Simulation summary

At the WC level, Sc2LaS4Br (P4/mmm) shows a calculated bandgap energy of 0.68 eV.
According to DFT-PBE, an isolated sheet of PtHfS2Te2 (uniaxial ΔL/L0 = +3% along the in-plane direction orthogonal to a shortest lattice vector) has a calculated bandgap energy of 0.00 eV.
At the HSE06@PBE level, gamma-trisilicon tetranitride (-1.5% isotropic strain within the (001) plane) shows a calculated bandgap energy of 4.69 eV. In experiments on unstrained Si3N4 (Fd-3m), the band gap is 4.85 eV (powder, soft X-ray emission and absorption).
At the PBE0@PBE level, GaIn2N3 (P-3m1) shows a calculated bandgap energy of 2.26 eV.
According to DFT-PBEsol, Ga2In5Ag3Au2 (Cm) has a calculated bandgap energy of 0.00 eV.
According to DFT-PBEsol, CuAu-ordered AISe has a calculated bandgap energy of 0.00 eV. As measured, AgInSe2 (I-42d) has a band gap of 1.18 eV.
At the rVV10 level, AlB2N2Sb (Cm) (remark: doubtful: the gap is so narrow that the bands may be crossed or inverted) shows a calculated bandgap energy of 0.03 eV.
At the rVV10 level, Ga3N2As (P3m1) shows a calculated bandgap energy of 0.00 eV.
According to DFT-r2SCAN, Al4NiRu2Ir (Pmm2) has a calculated bandgap energy of 0.00 eV.
At the GFN1-xTB (tight binding) level, W3ReS2Se6 (Pm) (remark: doubtful: it relaxed to a cell whose proportions differ from the given one's by over 8%) shows a calculated bandgap energy of 0.00 eV.
According to DFT-HSE06, hexagonal tungsten silicide (+2% isotropic strain within the (11-20) plane) has a calculated bandgap energy of 0.47 eV. Measurements on WSi2 (hexagonal, P6222) find a band gap of 0.4 eV (film, resistivity vs temperature).
According to DFT-HSE06, CdI2-type hafnium(IV) sulfide (+1% biaxial (0001) strain at constant perpendicular cell length) has a calculated bandgap energy of 1.70 eV. In the lab, HfS2 (P-3m1) shows a band gap of 2.06 eV (an indirect gap, at 20 K, by optical transmittance and thermoreflectance, on a single crystal).
According to DFT-PBEsol, RbGeBr2I (P4/mmm) (external pressure of 4 GPa) has a calculated bandgap energy of 0.00 eV.
According to DFT-HSE06, ordered Hf0.5Ti0.5O2 (Pc) (uniaxially strained by -1.5% along [001]) has a calculated bandgap energy of 4.89 eV. Experimentally, Hf0.5Ti0.5O2 (orthorhombic, Pbcn) has an optical gap of 3.42 eV (film, as deposited, indirect allowed transition, XPS Hf:Ti 0.48:0.52, optical absorption).
At the DFT-PBE level, TiCoRuSi6 (Imm2) shows a calculated bandgap energy of 0.00 eV.
At the PBE+D3(BJ) level, AlIn5P3As3 (P3m1) (+5.4% shear, axes [11-20] and [1-100]) shows a calculated bandgap energy of 0.17 eV.
At the DFT-HSE06 level, cubic germanium(II) telluride (Fm-3m) shows a calculated bandgap energy of 0.58 eV. Experiment gives GeTe (amorphous) an optical gap of 0.7 eV (amorphous).
At the WC level, VCoSi2 (P21) shows a calculated bandgap energy of 0.00 eV.
At the LDA (VWN) level, cubic caesium silver indium chloride shows a calculated bandgap energy of 0.77 eV.
At the GLLB-SC level, Sr2CP2Cl2 (C2/m) shows a calculated bandgap energy of 2.69 eV.
At the DFT (LDA) level, AgPtRu2 (P3m1) (external pressure of 4 GPa) shows a calculated bandgap energy of 0.00 eV.
According to DFT-r2SCAN, potassium fluoride (Fm-3m) (+2.4% isotropic strain within the (111) plane) has a calculated bandgap energy of 6.42 eV. As measured, unstrained KF (NaCl structure, Fm-3m) has a band gap of 11.0 eV (approximate value).
According to DFT-HSE06, ordered Mg0.5Zn0.5S0.5Se0.5 (P3m1) has a calculated bandgap energy of 2.89 eV.
According to DFT-PBE, InGa3O6 (Cm) (+3% biaxial strain in the (001) plane) has a calculated bandgap energy of 1.22 eV. In experiments on In0.5Ga1.5O3 (alloy, monoclinic beta-Ga2O3 type (dominant), C2/m), the band gap is 4.55 eV (film).